DFT results

Calculations on Ni4Pt3Fe (space group Immm) with HSE06 hybrid DFT yield a density of states within about 0.2 eV of the Fermi level of 0.286 states/eV per atom, a spin polarisation near the Fermi level of -35.44 % and a largest spin moment on one atom of 3.651 μB. Calculations on a two-dimensional structure of Ta2Te3 (space group C2/m) (layer count 2) with r²SCAN+D3(BJ)-ATM yield a density of states within about 0.2 eV of the Fermi level of 0.349 states/eV per atom. With DFT (PBEsol), we obtain for a (100)-oriented surface of HfNiAs2 (space group P4/nmm) (t_film = 3.8 Å) a density of states within about 0.2 eV of the Fermi level of 0.691 states/eV per atom. With r2SCAN meta-GGA, we obtain for Pd2PtTe6 (space group R-3) a density of states within about 0.2 eV of the Fermi level of 0.463 states/eV per atom. With r²SCAN+SOC, we obtain for a (110)-oriented surface of SnRh8 (space group I4/mmm) (t_film = 11.5 Å) a density of states within about 0.2 eV of the Fermi level of 1.451 states/eV per atom. Measurements on PuAs (Fm-3m) find an ordered moment of 0.75 μB (for Pu, at a low temperature, by neutron diffraction, on a single crystal). With rMS-RPBEl, we obtain for PuAs (space group Fm-3m) a density of states within about 0.2 eV of the Fermi level of 3.628 states/eV per atom, a mean Fermi velocity of 0.687 10⁵ m/s, a spin polarisation near the Fermi level of 98.43 % and a largest spin moment on one atom of 4.973 μB. With vdW-DF2, we obtain for a (110)-oriented surface of Zn2Ag6Au (space group C2/m) (t_film = 11.4 Å) a density of states within about 0.2 eV of the Fermi level of 0.242 states/eV per atom. Calculations on a (110)-oriented surface of InPdPtCa (space group F-43m) (t_film = 9.4 Å) with HSE06 hybrid DFT yield a density of states within about 0.2 eV of the Fermi level of 0.273 states/eV per atom. With HSE12, we obtain for a (111)-oriented surface of L12 Pt3Zr (space group Pm-3m) (t_film = 9.2 Å) (remark: doubtful) a density of states within about 0.2 eV of the Fermi level of 0.351 states/eV per atom. Calculations on a (010)-oriented surface of ZnZr2Si (space group Amm2) (t_film = 9.5 Å) with HSE06 hybrid DFT yield a density of states within about 0.2 eV of the Fermi level of 0.547 states/eV per atom. Calculations on a (10-10)-oriented film of Mn2Ge (≈14 Å thick, Mn → Fe substitution at the outermost Mn sites) with BLYP yield a density of states within about 0.2 eV of the Fermi level of 1.015 states/eV per atom, a spin polarisation near the Fermi level of -21.74 % and a largest spin moment on one atom of 2.496 μB. Calculations on a (001)-oriented surface of IrSr2N2 (space group I4/mmm) (t_film = 18.6 Å) with HSE06 hybrid DFT yield a density of states within about 0.2 eV of the Fermi level of 0.593 states/eV per atom. Calculations on a (11-20)-oriented surface of In2AuNiPd (space group P3m1) (t_film = 8.8 Å) with HSE06 hybrid DFT yield a density of states within about 0.2 eV of the Fermi level of 0.317 states/eV per atom. With DFT (PBEsol), we obtain for a (110)-oriented surface of Cu5Pd4 (space group I4/mmm) (t_film = 11.3 Å) a density of states within about 0.2 eV of the Fermi level of 0.653 states/eV per atom. With DFT-LDA, we obtain for the (100) surface of Hf2AlSi2 (space group Immm) (7.7 Å film) a density of states within about 0.2 eV of the Fermi level of 0.601 states/eV per atom. Calculations on a (110)-oriented surface of IrMn2Hf3 (space group P4/mmm) (t_film = 8.9 Å) with GAM yield a density of states within about 0.2 eV of the Fermi level of 0.756 states/eV per atom, a spin polarisation near the Fermi level of -49.00 % and a largest spin moment on one atom of 3.199 μB. With HSE06 hybrid DFT, we obtain for Zn5Zr4Hf (space group P4/mmm) a density of states within about 0.2 eV of the Fermi level of 0.162 states/eV per atom. Calculations on a (100)-oriented surface of SnAg2Au (space group I-4m2) (t_film = 8.6 Å) with MS-PBEl yield a density of states within about 0.2 eV of the Fermi level of 0.353 states/eV per atom. With SG4, we obtain for a (10-10)-oriented surface of V3Ag2S6Te (space group P-62m) (t_film = 4.7 Å) a density of states within about 0.2 eV of the Fermi level of 0.578 states/eV per atom. Calculations on a (010)-oriented surface of Al5Ru6Ti (space group Cmmm) (t_film = 12.7 Å) with r2SCAN meta-GGA yield a density of states within about 0.2 eV of the Fermi level of 0.815 states/eV per atom. With DFT (PBEsol), we obtain for a (100)-oriented surface of Cu2Ge (space group P4/nmm) (t_film = 9.2 Å) a density of states within about 0.2 eV of the Fermi level of 0.472 states/eV per atom. Calculations on a (100)-oriented surface of Zn2IrY8 (space group C2/m) (t_film = 8.4 Å) with vdW-DF3-opt1 yield a density of states within about 0.2 eV of the Fermi level of 1.284 states/eV per atom. With r2SCAN meta-GGA, we obtain for a (111)-oriented surface of L12 Rh3Ti (t_film = 8.8 Å) a density of states within about 0.2 eV of the Fermi level of 0.939 states/eV per atom. With SOGGA, we obtain for a (10-10)-oriented surface of AuPt2Sr6 (space group P-31m) (t_film = 12.9 Å) (remark: doubtful) a density of states within about 0.2 eV of the Fermi level of 0.524 states/eV per atom. With DFT-LDA, we obtain for Sn2CuCo (space group P-3m1) a density of states within about 0.2 eV of the Fermi level of 0.663 states/eV per atom and a mean Fermi velocity of 5.371 10⁵ m/s. With r2SCAN meta-GGA, we obtain for a (110) film of TiW2Mn (about 9 Å thick, with Hf for the outermost Ti) a density of states within about 0.2 eV of the Fermi level of 0.772 states/eV per atom, a spin polarisation near the Fermi level of -14.11 % and a largest spin moment on one atom of 2.825 μB. With DFT (PBEsol), we obtain for the (10-10) surface of Sr6PtBi2 (space group P-62m) (15.2 Å film) a density of states within about 0.2 eV of the Fermi level of 0.685 states/eV per atom. With HSEsol, we obtain for a (010)-oriented surface of Zn5Au (space group P21/m) (t_film = 12.0 Å) (remark: doubtful) a density of states within about 0.2 eV of the Fermi level of 0.224 states/eV per atom. Calculations on Sc2Y2Ge2N (space group I4/mmm) with DFT (PBEsol) yield a density of states within about 0.2 eV of the Fermi level of 0.791 states/eV per atom, a shear modulus (Hill average) of 66.53 GPa, a Young's modulus (Hill average) of 163.6 GPa, an elastic constant C11 of 216.0 GPa, an elastic constant C12 of 53.16 GPa and an elastic constant C13 of 44.39 GPa. With SOGGA, we obtain for a (0001)-oriented film of Pd4Sc3Mg2 (ca. 9 Å thick, in the ordered crystal's own setting) a density of states within about 0.2 eV of the Fermi level of 0.698 states/eV per atom. Calculations on Ta4AlGe (space group I422) with rev-vdW-DF2 yield a density of states within about 0.2 eV of the Fermi level of 0.607 states/eV per atom. With r2SCAN meta-GGA, we obtain for a (010)-oriented surface of Pd4InSb3 (space group Imm2) (t_film = 11.2 Å) a density of states within about 0.2 eV of the Fermi level of 0.609 states/eV per atom.